Q: What does DFT-LDA give for an orthorhombic nickel germanide(010) slab (Pnma) (5.1 Å film)?
A: The γ_surf is 1.8 J/m².

Task: estimate the DFT (PBEsol) result for ordered Sc0.5Al0.5N (Pmm2).
Answer: calculated density 4.213 g/cm^3, mean nearest-neighbour distance 2.088 Å, lattice parameter a 3.008 Å, lattice constant b 4.356 Å, lattice constant c 9.020 Å and mean interatomic distance between aluminum and its 6 nearest neighbouring atoms 2.108 Å

Task: estimate the HSE06@PBE result for the (11-20) surface of SnSi3C4 (P3m1) (8.0 Å film).
Answer: electron affinity (EA) 4.4 eV

Q: What does DFT-LDA give for Cd_Ga in ordered GaSb0.75P0.25 (P-43m) (1 in 16) (remark: doubtful: it includes the strain energy of another functional's geometry)?
A: The substitutional energy is 0.7 eV.

Q: What does DFT (PBE) give for a Sn2RuPdLa(100) slab (I-4m2) (4.5 Å film)?
A: The DOS within ~0.2 eV of EF is 0.582 states/eV per atom.

Q: What does DFT (PBEsol) give for Al3As2P (I-4m2)?
A: The theoretical bandgap is 1.3 eV.

Task: estimate the HSE06@PBE result for an AlBN2(11-20) slab (R3m) (8.6 Å film).
Answer: ionisation energy 6.0 eV

Q: What does PET-OMat-S (machine-learned potential) give for GaSe (gallium(II) selenide) (P63/mmc)?
A: The volume per atom is 22 Å³ per atom.
Experimentally, GaSe (P-6m2) has a volume of 24.14 Å³/atom (diffraction).

Q: What does DFT (PBEsol) give for ordered Sn0.25Ge0.75O2 (C2/m)?
A: The formation energy from the elements is -1.8 eV per atom.

Task: estimate the HSE06 hybrid DFT result for the (100) surface of GaAl4As5 (I-4) (13.5 Å film).
Answer: theoretical direct gap Eg,dir 1.136 eV

Task: estimate the HSE06 hybrid DFT result for a film with its surfaces parallel to the (10-10) planes of CdSe (cadmium selenide) (about 8 Å thick, with S for the outermost Se).
Answer: electron affinity (EA) 4.1 eV

Task: estimate the DFT-LDA result for NiCoSi4 (P4/mmm).
Answer: volume per atom 12 Å³ per atom